Computed values

As measured, CuAlS2 (I-42d) has a band gap of 3.49 eV (300 K, optical). We ran PBE0-1/3 on copper aluminium disulphide in No. 84 and found that its computed E_g^dir is 5.752 eV.
When Ta2Re2Se5Te3 in No. 156 is calculated with PET-OMat-S (machine-learned potential) (remark: doubtful: it includes the strain energy of another functional's geometry), the E_f is -0.32 eV per atom.
When CaSc2Pt3 in P4/mmm is calculated with HSE06, the computed VBM–CBM gap is 0.00 eV.
When BaCaPt in No. 129 is calculated with r2SCAN, the computed VBM–CBM gap is 0.00 eV.
We ran vdW-DF2 on Ba2AlNbO6 in Fm-3m (remark: doubtful) and found that its hole conductivity effective mass (directional harmonic mean) is 1.318 m0.
When La4NiO8 in No. 65 (-1% uniaxial strain along [001]) is calculated with PBEsol, the E(ε) − E(0) is 0.649 meV atom⁻¹ and the σ_uniaxial (tensile > 0) is -1.495 GPa.
When AlW3 in No. 71 is calculated with PET-OMAD-S (machine-learned potential), the volume is 15.4 A^3/atom.
When MgHg5S3Te3 in P3m1 is calculated with TPSSh, the computed VBM–CBM gap is 0.00 eV.
We ran BEEF-vdW on YHfPt6 in No. 65 (P4/mmm order) and found that its D(E) averaged from about 0.4 eV below to about 0.4 eV above E_F is 0.482 states/eV per atom.
When C10H14FeN4O12 in No. 2 (at 4 GPa) is calculated with r²SCAN+rVV10 (remark: without LO-TO splitting), the highest optical phonon frequency at Γ is 3610 cm⁻¹.
We ran r2SCAN on Ti2Cr2CN3 in Cmm2 (+0.5% uniaxial strain along [001]) and found that its D(E) averaged from about 0.4 eV below to about 0.4 eV above E_F is 0.302 states/eV per atom, its largest on-site spin moment is 2.580 Bohr magnetons, its E(ε) − E(0) is 0.339 meV atom⁻¹ and its σ_uniaxial (tensile > 0) is 2.554 GPa.
When Y4Co2Sn5 in C2/m (-1% biaxial strain in the (010) plane) is calculated with SevenNet-0 (machine-learned potential), the volume is 23.5 A^3/atom.
When SnWO5 in No. 5 (+1% uniaxial strain along [010]) is calculated with optPBE-vdW, the hole conductivity effective mass (directional harmonic mean) is 3.161 m0.
We ran MACE-MPA-0 (machine-learned potential) on FeZn6Ga6 in No. 12 (remark: doubtful: it relaxed to a cell whose proportions differ from the given one's by over 8%) and found that its volume is 15.9 A^3/atom.
When Ba3Sr3Ir3Al2Ga in No. 8 is calculated with HSEsol, the volume is 34.1 A^3/atom.
When Sc2TaCo in No. 44 (-1% biaxial strain in the (010) plane) is calculated with r2SCAN, the D(E) averaged from about 0.2 eV below to about 0.2 eV above E_F is 0.736 states/eV per atom, the average Fermi velocity is 2.974 10⁵ m/s, the E(ε) − E(0) is 2.859 meV atom⁻¹ and the average in-plane stress (σ_xx + σ_yy)/2 (tensile > 0) is -2.534 GPa.